Calculated properties

According to MEAM (force field), hexagonal close-packed lithium (+1.5% strain applied along the [0001] axis) has a volume of 21.5 Å³/atom. Experiment gives unstrained Li (P63/mmc) a volume of 21.34 Å³/atom (78 K, diffraction).
At the PBE0@PBE level, zinc-blende indium phosphide (F-43m) (-2.25% strain applied along the [001] axis) shows a calculated smallest direct gap of 1.922 eV. As measured, unstrained InP (F-43m) has a band gap of 1.34 eV (298 K).
At the r2SCAN level, tetragonal GaB2N2P (I-4m2) shows a formation energy of -0.40 eV/atom.
At the PBEsol level, CsCl-type SbIn (Pm-3m) shows a density of states within about 0.2 eV of the Fermi level of 0.562 states/eV per atom, a mean Fermi velocity of 12.05 10⁵ m/s, a Drude plasma energy (mean over directions) of 9.836 eV and a resistivity times mean free path, ρλ (mean over directions) of 6.752 10⁻¹⁶ Ω m².